Simulation summary

zinc-blende ZnSe (F-43m) by RPBE → volume 25.5 Å³ per atom [lab value: volume = 22.55 Å³/atom (diffraction)]
CaCd₂Sb₂ (P3̄m1) by PBEsol → bulk modulus 45 GPa
magnesium germanium nitride (R3m), -1.2% biaxial strain in the (0001) plane by PBEsol → volume 11.7 Å³ per atom
MgZn₂O₃ (I4/mmm), -2.25% uniaxial strain along [001] by PBEsol → volume 9.5 Å³ per atom